r²SCAN+rVV10 run on Sc5Se7 (C2/m) finished: shear modulus G = 41 GPa, elastic modulus (E) = 104 GPa
DFT-r2SCAN run on PtGaO4 (Cmmm) finished: shear modulus G = 88 GPa, elastic modulus (E) = 232 GPa
DFT-r2SCAN run on LiCu2O2 (Pnma) finished: shear modulus G = 48 GPa, elastic modulus (E) = 124 GPa
DFT-r2SCAN run on Sc8CN3 (R-3m) finished: shear modulus G = 61 GPa, elastic modulus (E) = 153 GPa
DFT-r2SCAN run on ScPdGa (Pnma) finished: shear modulus G = 36 GPa, elastic modulus (E) = 97 GPa
DFT-r2SCAN run on YPt5 (P6/mmm) finished: shear modulus G = 81 GPa, elastic modulus (E) = 215 GPa
DFT-PBEsol run on Ni5SbTe2 (I4/mmm) finished: shear modulus G = 33 GPa, elastic modulus (E) = 81 GPa
r²SCAN+rVV10 run on Cd3Te2S (Cc) finished: shear modulus G = 14 GPa, elastic modulus (E) = 39 GPa
DFT-r2SCAN run on Sr3Cu4Ge4 (Immm) finished: shear modulus G = 37 GPa, elastic modulus (E) = 94 GPa
DFT-r2SCAN run on Nb3Mo5 (P4/mmm) finished: shear modulus G = 100 GPa, elastic modulus (E) = 262 GPa
DFT-r2SCAN run on Sc5Sn (Cmcm) finished: shear modulus G = 36 GPa, elastic modulus (E) = 91 GPa
DFT-r2SCAN run on tetragonal SRO327 finished: shear modulus G = 81 GPa, elastic modulus (E) = 207 GPa
r²SCAN+U run on Mg4VO5 (I4/m) finished: shear modulus G = 129 GPa, elastic modulus (E) = 309 GPa
r²SCAN+rVV10 run on ilmenite-type calcium tin oxide finished: shear modulus G = 62 GPa, elastic modulus (E) = 162 GPa [expt.: CaSnO3 (Pnma): shear modulus 88 GPa (powder, ultrasonic interferometry)]
DFT-r2SCAN run on Ta11V4 (P42/mnm) finished: shear modulus G = 68 GPa, elastic modulus (E) = 184 GPa
DFT-r2SCAN run on Sr2IrAl (Amm2) finished: shear modulus G = 19 GPa, elastic modulus (E) = 48 GPa
r²SCAN+rVV10 run on Ba2TiO4 (I4/mmm) finished: shear modulus G = 59 GPa, elastic modulus (E) = 152 GPa
DFT-PBEsol run on Ta3V7Si6 (P-62m) finished: shear modulus G = 93 GPa, elastic modulus (E) = 243 GPa
r²SCAN+rVV10 run on orthorhombic lanthanum dititanate (Cmc2_1) finished: shear modulus G = 76 GPa, elastic modulus (E) = 196 GPa
DFT-r2SCAN run on YCoB4 (Pbam) finished: shear modulus G = 178 GPa, elastic modulus (E) = 413 GPa
DFT-r2SCAN run on ilmenite-type zinc metatitanate finished: shear modulus G = 63 GPa, elastic modulus (E) = 170 GPa
DFT-PBEsol run on La4Ru (I4_1/amd) finished: shear modulus G = 16 GPa, elastic modulus (E) = 43 GPa
r²SCAN+rVV10 run on GdInBr6 (C2) finished: shear modulus G = 7 GPa, elastic modulus (E) = 18 GPa
DFT-r2SCAN run on NaAuSn (Imm2) finished: shear modulus G = 17 GPa, elastic modulus (E) = 45 GPa
DFT-r2SCAN run on CuGe12Si16As3 (P1) finished: shear modulus G = 59 GPa, elastic modulus (E) = 143 GPa
DFT-r2SCAN run on TlBi2O6 (P-31m) finished: shear modulus G = 39 GPa, elastic modulus (E) = 105 GPa
DFT-r2SCAN run on Th5GeS4 (Immm) finished: shear modulus G = 43 GPa, elastic modulus (E) = 115 GPa
DFT-r2SCAN run on AcGaN (R-3m) finished: shear modulus G = 43 GPa, elastic modulus (E) = 111 GPa
r²SCAN+rVV10 run on Sc2ZrN2 (Immm) finished: shear modulus G = 110 GPa, elastic modulus (E) = 271 GPa
DFT-r2SCAN run on antiperovskite Ce3AlC finished: shear modulus G = 45 GPa, elastic modulus (E) = 108 GPa
DFT-r2SCAN run on BiPd2O4 (P-1) finished: shear modulus G = 51 GPa, elastic modulus (E) = 131 GPa
DFT-r2SCAN run on Co2Al (P-3m1) finished: shear modulus G = 108 GPa, elastic modulus (E) = 268 GPa